Computed values

Calculations on PbTiO3 (lead titanate) [R3m] with HSE yield a calculated smallest direct gap of 3.403 eV.
With rSCAN, we obtain for an isolated sheet of ordered MoS0.5Se1.5 a calculated smallest direct gap of 1.560 eV.
Calculations on Ta2LiNaO6 [R32] (+4.5% uniaxial strain along [1-100], other dimensions held) with vdW-DF-cx yield a calculated smallest direct gap of 2.733 eV.
With GGA-PBEsol, we obtain for MgSnS2 [P4mm] a calculated smallest direct gap of 1.192 eV.
Experiment gives HfO2 (monoclinic, P21/c) a smallest direct gap of 5.61 eV (powder, 300 K, diffuse reflectance). Calculations on tetragonal hafnium oxide with GW (G0W0@PBE) yield a calculated smallest direct gap of 6.393 eV.
With revTPSS, we obtain for Li4Cd2PbGeS8 [Pm] (at 0.5 GPa) a calculated smallest direct gap of 1.608 eV.
With HSE03, we obtain for K2As2SnS6 [P-3] (+0.75% uniaxial strain along [11-20]) a calculated smallest direct gap of 2.277 eV.
With HSE06@PBE, we obtain for Na4SnS4 (sodium tetrathiostannate) [P-421c] (+2% uniaxial strain along [110]) a calculated smallest direct gap of 3.042 eV.
With SCAN, we obtain for ScAlO3 [Cm] a calculated smallest direct gap of 4.861 eV.
Calculations on Pb2ZrTiO6 (PZT 50/50) [Pmm2] (+1% biaxial strain in the (010) plane) with r²SCAN yield a calculated smallest direct gap of 2.734 eV.
Calculations on SnMgSSe [R3m] with HSE yield a calculated smallest direct gap of 1.150 eV.
With HSE06@PBE, we obtain for GaLuO3 [P63/mmc] (+1% biaxial strain in the (0001) plane) a calculated smallest direct gap of 4.720 eV.